DFT-PBE predicts that Fe4N (Pm-3m) (remark: doubtful) has a G_H of 49.84 GPa, a VRH Young's modulus of 139.2 GPa, a C11 of 329.4 GPa, a C12 of 171.8 GPa, a C44 of 36.35 GPa and a ν (Hill average) of 0.397. When it is measured, the Young's modulus is 159 GPa (powder, nanoindentation).
EAM (force field) gives Au (Fm-3m) a G_H of 26.63 GPa, a VRH Young's modulus of 75.88 GPa, a C11 of 183.4 GPa, a C12 of 159.2 GPa and a C44 of 44.78 GPa. When it is measured, the shear modulus is 28 GPa (fcc, 293 K), the Young's modulus is 78 GPa (fcc), the C11 is 192.44 GPa (single crystal, 296.5 K), the C12 is 159 GPa (fcc) and the C44 is 42 GPa (fcc).
SevenNet-0 (machine-learned potential) gives table salt a G_H of 13.86 GPa, a VRH Young's modulus of 35.22 GPa, a C11 of 48.99 GPa, a C12 of 13.88 GPa, a C44 of 11.83 GPa and a ν (Hill average) of 0.271. Experiment gives it a shear modulus of 14.7 GPa (295 K, Voigt-Reuss-Hill average of measured elastic constants), a Young's modulus of 40 GPa (polycrystal, hot forged), a C11 of 48.7 GPa (halite, single crystal), a C12 of 12.3 GPa (rock-salt, single crystal, 293 K), a C44 of 12.78 GPa (rocksalt, single crystal, 270 K, adiabatic, composite piezoelectric oscillator) and a Poisson's ratio of 0.253 (295 K, Voigt-Reuss-Hill average of measured elastic constants).
r2SCAN+D3(BJ)-ATM predicts that InBNP (P3m1) has a G_H of 80.10 GPa, a VRH Young's modulus of 201.9 GPa, a C11 of 259.4 GPa, a C12 of 70.79 GPa, a C13 of 57.43 GPa and a C33 of 388.4 GPa.
DFT-PBEsol predicts that LaIn2N3 (P-3m1) has a G_H of 63.51 GPa, a VRH Young's modulus of 167.2 GPa, a C11 of 246.2 GPa, a C12 of 110.6 GPa and a C13 of 97.16 GPa.
PET-OMat-S (machine-learned potential) predicts that indium sesquioxide (Fdd2) has a G_H of 53.35 GPa, a VRH Young's modulus of 139.6 GPa, a ν (Hill average) of 0.308, an isotropic aggregate V_P of 5.170 km/s, a polycrystalline transverse sound velocity of 2.721 km/s and a Debye temperature Θ_D from the average sound velocity of 387.3 K. Experiment gives In2O3 (phase not stated) a Young's modulus of 160.03 GPa (film, 298 K, crystallised by plasma bombardment at -800 V bias, on glass, 30 nm indentation depth, nanoindentation).
r2SCAN+D4 gives copper indium disulfide (P6_3/mmc) a G_H of 13.82 GPa, a VRH Young's modulus of 38.88 GPa, a C11 of 85.75 GPa, a C12 of 37.88 GPa and a C13 of 52.42 GPa.
GFN1-xTB (tight binding) gives SnGe4Si7 (Cm) a G_H of 35.89 GPa, a VRH Young's modulus of 93.31 GPa, a ν (Hill average) of 0.300, a Vickers hardness (empirical model) of 5.419 GPa, an isotropic aggregate V_P of 5.924 km/s and a polycrystalline transverse sound velocity of 3.167 km/s.